[vdW-DF] WAsBr (P-6m2): DOS within ~0.2 eV of E_F = 0.742 states/eV per atom
[GGA-PBEsol] OsBaSrO4 (I4mm): E_f = -2.11 eV atom⁻¹
[GGA-PBEsol] Nb2SnPb3O9 (P4/mmm): atomic volume = 13.3 A^3/atom
[HSE06@PBE] SnHfSi2O8 (Pm): calculated E_g (direct) = 4.284 eV
[r²SCAN] TaScC2 (P4/mmm): DOS within ~0.4 eV of E_F = 0.165 states/eV per atom
[GFN1-xTB (tight binding)] HfSi5N8 (I-4) (remark: doubtful: the cell is unstable against strain in DFT): isotropic shear modulus μ (Hill approximation) = 66.25 GPa, Young's modulus (Voigt–Reuss–Hill average) = 178.0 GPa, elastic tensor component C11 = 252.6 GPa, elastic tensor component C12 = 170.4 GPa, elastic tensor component C13 = 152.8 GPa, elastic tensor component C33 = 246.6 GPa
[GGA-PBEsol] Cu4CdMgSi2Se8 (Pm): lattice parameter a = 6.503 Å, unit-cell edge length b = 7.956 Å, c-axis length = 6.747 Å, volumetric mass density = 5.132 g/cm³, nearest-neighbor distance averaged over all atoms = 2.361 Å, β angle of the conventional unit cell = 90.00 degrees
[Tersoff (force field)] wurtzite SiGe: isotropic shear modulus μ (Hill approximation) = 56.95 GPa, Young's modulus (Voigt–Reuss–Hill average) = 140.0 GPa, energy difference ΔE with respect to the Pmc21 phase = 1.98 meV atom⁻¹
[GGA-PBE] zirconium oxide (P3_121): volumetric mass density = 2.665 g/cm³, nearest-neighbor distance averaged over all atoms = 1.968 Å, lattice parameter a = 6.233 Å, c-axis length = 6.845 Å, Zr-site bond length averaged over the 4 nearest neighbours = 1.968 Å; vs measured: ZrO2 (monoclinic, P21/c): density = 5.82 g/cm³
[GGA-PBEsol] YGaIn2N4 (Pm), -1% [001] uniaxial strain: hole effective mass (harmonic mean over directions) = 2.003 m_e, E_strained − E_unstrained = 0.700 meV atom⁻¹, applied uniaxial stress (σ > 0 for tension) = -1.423 GPa
[r²SCAN] Pb5SeTe4 (I4/mmm) (remark: doubtful: it includes the strain energy of another functional's geometry): E_f = -0.53 eV atom⁻¹
[LDA] SrFCl (P4/nmm): elastic tensor component C33 = 92.81 GPa, elastic tensor component C44 = 32.22 GPa, ν_H = 0.294, v_L (polycrystal) = 4.964 km/s, transverse wave speed c_T in a polycrystalline solid = 2.680 km/s, Debye temperature Θ_D from the average sound velocity = 337.4 K; vs measured: C33 = 76.8 GPa (ultrasonic and Brillouin scattering), C44 = 28.7 GPa (ultrasonic and Brillouin scattering)
[GGA-PBEsol] CaCu5-type LaNi5 (P6/mmm), +1% biaxial strain in the (0001) plane: DOS within ~0.2 eV of E_F = 1.047 states/eV per atom, spin polarization P close to the Fermi level = -23.23 %, highest spin moment of any atom = 0.294 μB, E_strained − E_unstrained = 2.278 meV atom⁻¹, mean in-plane stress (negative in compression) = 2.585 GPa
[GGA-PBEsol] Pt2SSe3, sheet, +2% biaxial strain in its plane: E_strained − E_unstrained = 9.027 meV atom⁻¹, mean in-plane 2D stress (positive = tensile) = 1.869 N/m
[PET-OMat-S (machine-learned potential)] MoWN2 (P3m1): atomic volume = 10.2 A^3/atom
[GGA-PBE] Hg5Zn3S7Se (P3m1) (remark: doubtful): E_f = -0.33 eV atom⁻¹